Task: estimate the r2SCANh result for Ba2Cu2HfSe5 (No. 12).
Answer: atomic volume 25.1 Å3/atom

Task: estimate the r2SCAN meta-GGA result for RaSr7Ta32O88 (No. 149).
Answer: atomic volume 13.2 Å3/atom

Task: estimate the r2SCAN meta-GGA result for Ni5IrIn3PbSn2 (No. 25).
Answer: atomic volume 17.8 Å3/atom

Task: estimate the HSE06 hybrid DFT result for Mg4Al3Cr4SbS16 (P2/m).
Answer: atomic volume 19.4 Å3/atom

Q: What does r2SCAN meta-GGA give for Y3Au4Ga4 (No. 71)?
A: The atomic volume is 20.3 Å3/atom.

Task: estimate the r2SCANh result for Zr3N4 (Pnma).
Answer: atomic volume 12.3 Å3/atom
Experiment gives Zr3N4 (I-43d) a volume of 10.94 Å³/atom (diffraction).

Task: estimate the r2SCAN meta-GGA result for Mn4FeGa (No. 12).
Answer: atomic volume 13.3 Å3/atom

Q: What does r2SCAN meta-GGA give for LuMoO4 (No. 13) (no spin)?
A: The atomic volume is 11.6 Å3/atom.

Task: estimate the r2SCAN meta-GGA result for Pt15TcSe16 (Fmmm).
Answer: atomic volume 21.8 Å3/atom

Q: What does r2SCAN meta-GGA give for Nb26Au (No. 229) (no spin)?
A: The atomic volume is 17.9 Å3/atom.

Q: What does r2SCAN meta-GGA give for CaIrCu (No. 74)?
A: The atomic volume is 17.0 Å3/atom.

Q: What does r2SCAN+rVV10 give for BaAg3Zn2 (No. 63)?
A: The atomic volume is 21.4 Å3/atom.

Q: What does r2SCAN+rVV10 give for Hf4B3C2 (Cmcm)?
A: The atomic volume is 11.7 Å3/atom.

Q: What does r2SCAN meta-GGA give for Ir2BeSi (Fm-3m)?
A: The atomic volume is 11.8 Å3/atom.

Task: estimate the r2SCAN+rVV10 result for Rb2Ti2Se5 (No. 12).
Answer: atomic volume 31.4 Å3/atom

Task: estimate the r2SCAN meta-GGA result for AgAuS (No. 11).
Answer: atomic volume 22.8 Å3/atom